With PBEsol, we obtain for α-NiS (P63/mmc) (-1% biaxial strain in the (0001) plane) a length of lattice vector a of 3.372 Å, a cell length c of 5.127 Å, a ρ$_{calc}$ of 5.972 g/cm^3, an average nearest-neighbor distance of 2.331 Å, a shortest S–X distance (X in the first shell) of 2.331 Å and a maximum first-shell bond length around sulfur of 2.331 Å. Experiment gives unstrained NiS (NiAs type, P63/mmc) a density of 5.5 g/cm³. Experiment gives unstrained NiS (hexagonal, P63/mmc) a = 9.616 Å.
With PBE, we obtain for Cd$_{2}$Bi intermetallic (P6$_{3}$/mmc, hexagonal) (at 1.5 gigapascals) a length of lattice vector a of 5.426 Å, a cell length c of 6.176 Å, a ρ$_{calc}$ of 9.151 g/cm^3, an average nearest-neighbor distance of 3.088 Å, a shortest Cd–X distance (X in the first shell) of 3.088 Å and a maximum first-shell bond length around cadmium of 3.492 Å.
Calculations on P (Cmce) with PBE+D3(BJ) yield a length of lattice vector a of 3.316 Å, a b-axis length of 10.19 Å, a cell length c of 4.179 Å, a ρ$_{calc}$ of 2.915 g/cm^3 and an average nearest-neighbor distance of 2.223 Å. As measured, it has a = 3.316, b = 10.484, c = 4.379 Å (orthorhombic black phosphorus (A17), Cmce setting, X-ray diffraction, on the paper's own axes) and a density of 2.69 g/cm³ (A17, 293 K).
Calculations on K$_{2}$Au$_{3}$ intermetallic (Immm, orthorhombic) (ε$_{biax}$ = +2.4% in the (001) plane) with r²SCAN yield a length of lattice vector a of 5.022 Å, a b-axis length of 5.631 Å, a cell length c of 9.866 Å, a ρ$_{calc}$ of 7.966 g/cm^3, an average nearest-neighbor distance of 3.027 Å and a shortest K–X distance (X in the first shell) of 3.345 Å. In experiments on K2Au3 (Immm), a = 4.875, b = 5.545, c = 10.004 Å (diffraction, on the paper's own axes).